First-principles data

[DFT-PBE] Si2CGe [Pmn21], (100) surface, 8.6 Å film: mean NN distance = 2.007 Å, film thickness (nucleus to nucleus) = 8.215 Å, shortest interatomic distance = 1.810 Å
[DFT-PBE] CuIrAl [Pmmm], neutral Ir vacancy, 24-atom cell: DOS within ~0.4 eV of EF = 0.371 states/eV per atom
[PBE0@PBE] gallium(II) selenide, sheet: theoretical band gap = 3.6 eV
[DFT (LDA)] YMnAl(100) surface [P4/nmm, No. 129], thickness t = 8.4 Å (remark: doubtful: it includes the strain energy of another functional's geometry): γ_surf = 1.6 J m-2
[DFT-PBEsol] Mo2Fe, (001) film, around 13 Å thick, {110} surface in the parent cubic setting, substitutional Re on the outermost Mo sites: DOS within ~0.2 eV of EF = 1.011 states/eV per atom, near-EF spin polarization = -1.15 %, largest atomic spin magnetic moment = 2.278 μB
[DFT (LDA)] SrPtAs [P63/mmc], (11-20) surface, 6.4 Å film: DOS within ~0.4 eV of EF = 0.884 states/eV per atom
[DFT (LDA)] Ti2GaSi, (010) film, about 10 Å thick (on the ordered crystal's own axes), with Ge for the outermost Ga: magnetization M = 0.1 μB/atom
[DFT-r2SCAN] Li2AuGa(110) surface [F-43m, No. 216], thickness t = 10.9 Å: mean NN distance = 2.604 Å, film thickness (nucleus to nucleus) = 8.889 Å, shortest interatomic distance = 2.551 Å
[DFT-PBEsol] SiSeS [I212121, No. 24]: average bond length from Se to its 2 closest atoms = 2.285 Å
[HSEsol] Cu2InAlO4(11-20) surface [P-3m1, No. 164], thickness t = 7.8 Å: theoretical minimum direct energy gap = 1.512 eV
[PBE+D3] AlGa5Se3S3, sheet: theoretical band gap = 1.9 eV
[DFT-PBEsol] tricobalt boride [Pnma, No. 62]: magnetization M = 0.8 μB/atom; vs experiment: net moment 0.825 μB/atom (at a low temperature, on a bulk sample)
[DFT-r2SCAN] ordered Mg0.5Zn0.5O [P3m1, No. 156], gallium substituting for zinc (GaZn), 1 out of 9: cell length a = 3.269 Å, c = 5.152 Å, avg. dopant–NN distance (4 neighbors) = 1.891 Å, volume change per atom = 0.837 %
[DFT-PBEsol] Cu, (110) film, about 9 Å thick, with Pd for the outermost Cu: E_vac − EF = 4.9 eV
[DFT-PBE] ordered LiMg0.5Hg0.5 [P4/mmm, No. 123] (remark: doubtful: the cell and its end members may not have kept one structure): excess enthalpy over a mechanical mixture of Pm-3m LiHg and Pm-3m LiMg = -37.96 meV/atom
[MACE-MPA-0 (machine-learned potential)] Mg3P2O8 [R-3m]: ω_max(Γ) of the simulation cell = 1155 cm^-1